Computed values

According to r2SCAN+U, CuMn2P2N5 (Cmc21) has a shear modulus of 74 GPa and a Young's modulus of 195 GPa.

At the r2SCAN+rVV10 level, a (10-11) slab of Ag2 As2 Ca1 Sr1 (P-3m1) (alternative slab cut) (remark: may be polar) shows a surface energy of 1.1 J/m2.

At the r2SCAN+D4 level, AuSe (gold monoselenide) (P2<sub>1</sub>/c) shows a formation energy of -0.1 eV/atom. Experiment gives AuSe (C2/m) a formation enthalpy of -8.361 kJ/mol (powder, 298.15 K, EMF of solid-state galvanic cells).

According to r²SCAN, Ag2 Cd1 Ge1 Se4 (I-4) has a calculated least direct gap of 0.58 eV.

At the G0W0@r2SCAN level, As2 Co1 Fe2 P4 (P-1) (gap: G0W0, wavelength: 248, thickness: 500) shows a calculated band gap by G0W0 to which the spectrum is moved of 0.66 eV.

According to r²SCAN, AlAsO<sub>4</sub> (aluminum arsenate) (Cmmm) has an electronic permittivity by r2SCAN of 3.70.

According to r²SCAN, Al4 F24 K1 Na11 (P1) has a shear modulus of 30 GPa and a Young's modulus of 77 GPa.

At the DD-r2SCANH with spin-orbit coupling level, LaSbSiO6 (P312) shows an excess of the least direct gap over the band gap by DD-r2SCANH of 0.16 eV.

According to r2SCAN+rVV10, Ca1 Nd2 Te4 (I-42d) (remark: 4f moments left out) has a magnetic moment of 0.0 μB/atom.

According to r2SCAN+rVV10, the (100) surface of Cs2NdIO6 (Fm-3m) (remark: may be polar) has a surface energy of 1.1 J/m2.

According to r2SCAN+rVV10, a (2-1-12) slab of S5 Se1 Zr3 (P31m) has a surface energy of 0.6 J/m2.

According to r2SCAN+rVV10, Ir1 Sb1 Sc1 (F-43m) has a formation energy of -1.0 eV/atom.

At the r²SCAN level, O1 S3 Si2 (P-31m) shows a formation energy of -1.3 eV/atom.

At the derived from AMSET without the carriers' screening of phonons (r2SCAN's bands fitted to HSE06's, with spin-orbit coupling), and from the phonons' Boltzmann equation (r2SCAN+rVV10) level, HgS (C2/c) (temperature: 300) shows a peak figure of merit with electrons at 600 K for the lattice scaled from 300 K of 0.71.

According to HSE, MoTeO6 (R-3) has a volume of 12 Å³/atom.

According to r²SCAN, As2 Ca1 Pd2 (I4/mmm) has a formation energy of -0.8 eV/atom.

According to HSE, MgCo<sub>2</sub>O<sub>4</sub> (magnesium cobaltite) (Cmcm) has a calculated least direct gap of 3.15 eV.

According to r2SCAN+rVV10, B1 Mo1 S3 (P-3m1) has a density of 4.14 g/cm³, an energy above competing phases of 13 meV/atom and a cohesive energy of 5.08 eV/atom.

According to r²SCAN, Al4 As4 Cd1 Mn5 Se6 (R3m) (temperature: 300) has a share of the heat-carrying phonons' scattering that is by four-phonon collisions at 300 K by the Boltzmann equation in r2SCAN of 21.9 % and a free path beyond which half of the heat is carried at 300 K by the Boltzmann equation in r2SCAN of 44.3 nm.

At the r²SCAN level, B1 Nb1 O4 (I4<sub>1</sub>/amd) (temperature: 300) shows a lattice thermal conductivity along c at 300 K by the Boltzmann equation in r2SCAN of 46.25 W/(m K).

According to GGA-PBEsol, Ag3 Ca3 Mg1 (Cmcm) has a shear modulus of 17 GPa and a Young's modulus of 44 GPa.

According to GGA-PBEsol, B6 Hf1 Mg2 (Cmmm) has a magnetic moment of 0.0 μB/atom.

At the r²SCAN level, Fe2 H1 Ni1 (I4mm) shows a magnetic moment of 1.5 μB/atom.

At the r2SCANh level, Lu<sub>2</sub>W<sub>3</sub>O<sub>12</sub> (lutetium tungstate) (P-42<sub>1</sub>m) (remark: without LO-TO splitting) shows a highest zone-center phonon of 1033 cm-1.